DFT results

* Nd2FeCrO6 (No. 123): PET-OMat-S (machine-learned potential) cell volume per atom 11.8 Å³ per atom
* Co2CuAl3 (No. 123): PET-OMat-S (machine-learned potential) cell volume per atom 12.2 Å³ per atom
* Sc6WO12 (No. 148), uniaxially strained by -2% along [1-100]: GGA-PBEsol cell volume per atom 11.2 Å³ per atom [experiment: unstrained Sc6WO12 (R-3): volume = 11.66 Å³/atom (diffraction)]
* B3 beryllium sulfide, biaxially strained by +1% in the (001) plane: GGA-PBEsol cell volume per atom 14.3 Å³ per atom